hexagonal indium mononitride was studied in DFT (r2SCAN) (remark: without LO-TO splitting), where its top zone-centre optical mode equals 573 1/cm. Measurements on InN (F-43m) find a highest zone-centre phonon of 457 cm⁻¹ (film, Raman scattering).